{"formula": "RbCaF3", "sg": "Pm-3m", "xc": "r2SCAN0", "E_f [eV/atom]": -3.78}
{"formula": "NaYbS2", "sg": "R-3m, No. 166", "xc": "DFT (LDA)", "E_f [eV/atom]": -1.66}
{"formula": "ZnTe", "sg": "F-43m", "xc": "DFT-PBE", "E_f [eV/atom]": -0.47, "expt.": "formation enthalpy = -28.5 kcal/mol, or -0.618 eV/atom (298 K)"}
{"formula": "CsCeCdSe3", "sg": "Cmcm, No. 63", "xc": "rev-vdW-DF2", "E_f [eV/atom]": -1.34}
{"formula": "cubic scandium oxide", "xc": "r2SCAN+D4", "E_f [eV/atom]": -3.92, "expt.": "formation enthalpy = -1908 kJ/mol, or -3.956 eV/atom (298 K, Kubaschewski thermochemical tables)"}
{"formula": "copper diphosphide", "sg": "P21/c, No. 14", "xc": "DFT-PBEsol", "E_f [eV/atom]": -0.16, "expt.": "formation enthalpy = -29 kcal/mol (298 K)"}
{"formula": "rock-salt LaSb", "sg": "Fm-3m", "xc": "r2SCAN+D3", "E_f [eV/atom]": -1.53, "expt.": "formation enthalpy = -70.8 kcal/mol (NaCl type)"}
{"formula": "α-tin selenide", "xc": "HSE06+D3", "E_f [eV/atom]": -0.51, "expt.": "formation enthalpy = -83.27 kJ/mol, or -0.4315 eV/atom (298 K, Knudsen effusion mass spectrometry)"}
{"formula": "antimony telluroiodide", "sg": "C2/m, No. 12", "xc": "r2SCAN+rVV10, corrected for spin-orbit coupling", "E_f [eV/atom]": -0.25, "expt.": "formation enthalpy = -55.9 kJ/mol (at 298 K, by electromotive force measurements)"}
{"formula": "CsHoZnTe3", "sg": "Cmcm", "xc": "HSE06, corrected for spin-orbit coupling", "E_f [eV/atom]": -1.28}
{"formula": "corundum-type Mg4Ta2O9", "sg": "P-3c1", "xc": "BEEF-vdW", "E_f [eV/atom]": -2.87}
{"formula": "Cs2Hg3S4", "sg": "Ibam, No. 72", "xc": "revPBE", "E_f [eV/atom]": -0.49}
{"formula": "ScCl3", "sg": "R-3", "xc": "revTPSS", "remark": "it relaxed far from the starting structure", "E_f [eV/atom]": -2.20, "expt.": "formation enthalpy = -221 kcal/mol (298 K, critical evaluation of experiments)"}
{"formula": "NaBa2Cu3S5", "sg": "C2/m, No. 12", "xc": "rev-vdW-DF2", "E_f [eV/atom]": -1.10}
{"formula": "α-magnesium hydride", "sg": "P42/mnm, No. 136", "xc": "MACE-MPA-0 (a learned potential that was trained on PBE), at its own relaxed structure and not DFT's", "E_f [eV/atom]": -0.17, "expt.": "formation enthalpy = -75.3 kJ/mol (rutile)"}
{"formula": "YbCd6", "sg": "I23", "xc": "r2SCAN+rVV10", "E_f [eV/atom]": -0.23}
{"formula": "alpha-dibismuth trimolybdenum dodecaoxide", "xc": "rVV10", "remark": "it relaxed far from the starting structure", "E_f [eV/atom]": -1.96}
{"formula": "CeCu2Si2", "sg": "I4/mmm, No. 139", "xc": "revPBE+D3", "E_f [eV/atom]": -0.59}
{"formula": "topaz-OH (Al2SiO4(OH)2)", "sg": "Pnma, No. 62", "xc": "vdW-DF2", "E_f [eV/atom]": -2.58}
{"formula": "rhombohedral cesium germanium bromide", "xc": "MS2", "E_f [eV/atom]": -1.15}
{"formula": "CaSnSiO5", "sg": "C2/c", "xc": "revPBE", "E_f [eV/atom]": -2.33}
{"formula": "ScAu2", "sg": "I4/mmm, No. 139", "xc": "optB88-vdW", "E_f [eV/atom]": -0.88, "expt.": "formation enthalpy = -0.8644 eV/atom (high-temperature direct synthesis calorimetry)"}
{"formula": "alpha′-NaV2O5", "xc": "DFT-r2SCAN", "E_f [eV/atom]": -2.57}
{"formula": "LaSbS2Br2", "sg": "P21/c, No. 14", "xc": "r2SCAN+rVV10, corrected for spin-orbit coupling", "E_f [eV/atom]": -1.52}